Computed values

Compound & Space group & Case & Theory & Remark & Result & measured \\
\hline
Ni$_8$Pd$_2$Co$_4$FeMn & Fmmm & - & DFT-r2SCAN & doubtful: it includes the strain energy of another functional's geometry & formation energy per atom -0.03 eV per atom & - \\
Al$_3$Rh$_4$Ti & P4/mmm & $\mathrm{V_{Rh}}$ (q = 0) center, 32-site supercell & DFT (LDA) & - & DOS within ~0.4 eV of E$_F$ 0.442 states/eV per atom & - \\
SrZn2 & P63/mmc & (10-10) surface, 15.0 Å film & DFT-PBEsol & - & E$_{vac}$ − E$_F$ 2.48 eV & - \\
Cd2ZnS2Te & Imm2 & (010) surface, 8.4 Å film & DFT-r2SCAN & - & ionization potential 5.32 eV & - \\
Sc2InAl2N5 & I4mm & - & DFT-r2SCAN & - & lattice parameter along the a axis 3.121 angstrom; c 21.80 angstrom & - \\
Pd2Ni2Zn3 & R-3m & (001) surface, 12.0 Å film & DFT-r2SCAN & - & DOS within ~0.2 eV of E$_F$ 0.530 states/eV per atom & - \\
Hf3NbCN2 & Imm2 & neutral Nb vacancy, 35-atom cell, from the pure elements & DFT-HSE06 & doubtful: it includes the strain energy of another functional's geometry & formation energy E$_f$ 3.86 eV & - \\
AgBa$_8$As$_5$ & I$\bar{4}$ & $\mathrm{Ag_{As}}$ (q = 0) center (site 2 of 2), 28-atom supercell, referenced to the pure elements & MS0 & doubtful: it includes the strain energy of another functional's geometry & formation energy E$_f$ 2.91 eV & - \\
Sn2Ge3C & P3m1 & (11-20) surface, 3.9 Å film & MACE-MPA-0 (machine-learned potential) & - & surface energy per unit area 0.58 J/m^2 & - \\
Ag$_3$Cu$_5$Ti & Imm2 & - & HSEsol & - & calculated bandgap 0.00 eV & - \\
GaNi$_2$S$_3$ & Cc & $\mathrm{S_{Ni}}$ (q = 0) center (site 1 of 2), 36-site supercell & DFT-r2SCAN & - & DOS within ~0.4 eV of E$_F$ 0.679 states/eV per atom & - \\
NiCo$_2$Fe$_{13}$ & P4/mmm & - & DFT-r2SCAN & - & lattice parameter along the a axis 5.698 angstrom; c 5.693 angstrom & - \\
BaAsF & Cmcm & (001) slab, 10.7 Å thin film & DFT-HSE06 & - & DOS within ~0.2 eV of E$_F$ 0.135 states/eV per atom & - \\
ZnCa$_4$Ba & P4/mmm & $\mathrm{H_{i}}$ (q = 0) center, 24-site supercell & DFT-r2SCAN & - & maximum displacement of a host atom from its unrelaxed position 0.087 angstrom & - \\
La$_2$C$_2$O & C2/c & - & DFT-HSE06 & - & calculated bandgap 0.00 eV & - \\
SrSn4 & C2/c & Pb substituting for Sn (11-fold site), 1 in 24 & DFT (LDA) & doubtful: it includes the strain energy of another functional's geometry & substitutional energy 0.12 eV & - \\
Al$_2$Co$_3$Ir$_2$Ti & P$\bar{4}$m2 & $\mathrm{Al_{Co}}$ (q = 0) center (8-fold site), 32-atom supercell, referenced to the pure elements & r²SCAN+rVV10 & doubtful: it includes the strain energy of another functional's geometry & formation energy E$_f$ -1.73 eV & - \\
Rh$_4$Mo & I4/m & (110) slab, 4.3 Å thin film & DFT-r2SCAN & - & DOS within ~0.2 eV of E$_F$ 1.770 states/eV per atom & - \\
Hf$_3$Si$_2$ & P4/mbm & $\mathrm{Nb_{Hf}}$ center (6-fold site), 4.17% Nb doping & DFT-PBEsol & - & DOS within ~0.4 eV of E$_F$ 0.645 states/eV per atom & - \\
ZnHg$_3$CdSe$_5$ & Imm2 & (010) slab, 8.5 Å thin film & PET-MAD-S 1.6 (machine-learned potential) & - & surface energy per unit area 0.26 J/m^2 & - \\
AlGa$_3$In$_3$As$_7$ & P1 & $\mathrm{As_{In}}$ (q = 0) center (site 2 of 3), 28-atom supercell, referenced to the pure elements & r²SCAN+D4 & doubtful: it includes the strain energy of another functional's geometry & formation energy E$_f$ 2.06 eV & - \\
C$_6$NH$_6$Br$_3$ & P2$_1$/m & $\mathrm{V_{H}}$ (q = 0) center (site 3 of 5), 32-atom supercell, referenced to the pure elements & r²SCAN+D4 & doubtful: it includes the strain energy of another functional's geometry & formation energy E$_f$ 2.69 eV & - \\
Al$_2$In$_4$P$_3$As$_3$ & P3m1 & $\mathrm{Si_{Al}}$ center (site 1 of 2), 1 in every 8 substituted & DFT-PBEsol & - & substitutional energy 1.52 eV & - \\
Cu$_4$Ag$_5$ & Fmm2 & (010) slab, 11.8 Å thin film & DFT (LDA) & - & DOS within ~0.2 eV of E$_F$ 0.322 states/eV per atom & - \\
Ga$_2$ZnAuSr & I$\bar{4}$m2 & $\mathrm{H_{i}}$ (q = 0) center, 25-atom supercell, referenced to the pure elements & MACE-MPA-0 (machine-learned potential) & - & formation energy E$_f$ 0.02 eV & - \\
Ni4In2Sn5Bi & P-42m & - & PBEsol+DMFT & - & calculated bandgap 0.00 eV & - \\
Cu$_5$Ni$_4$ & I4/mmm & (101) slab, 9.5 Å thin film & DFT-HSE06 & - & calculated bandgap 0.00 eV & - \\
Zn$_2$PdNb & P4/mmm & (110) slab, 6.1 Å thin film & DFT-r2SCAN & doubtful & DOS within ~0.2 eV of E$_F$ 0.753 states/eV per atom & - \\
potassium bismuth disulfide & P$\bar{3}$m1 & $\mathrm{V_{Bi}}$ (q = 0) center, 36-site supercell & WC & doubtful: the moment doesn't fit the electron count, so bands are partly filled on this k-mesh & net spin magnetic moment per cell 2.75 μ_B; largest on-site spin moment 0.212 μ_B & - \\
AgGaTe2 & P21/c & - & PET-OMat-S+D3(BJ) (machine-learned potential) & - & cell volume per atom 29.2 Å³ per atom & AgGaTe2 (I-42d): volume 29.51 Å³/atom (diffraction) \\
Ga$_8$TeSe$_6$S & P3m1 & - & HISS & - & calculated widest band gap in the vicinity of the Fermi level 1.564 eV; calculated highest occupied to lowest unoccupied eigenvalue gap 1.564 eV & - \\
PbSO & P213 & - & OFR2 & doubtful: the average over energy may be far from the value at the Fermi level itself, and can even change the other way & DOS within ~0.4 eV of E$_F$ 0.614 states/eV per atom & - \\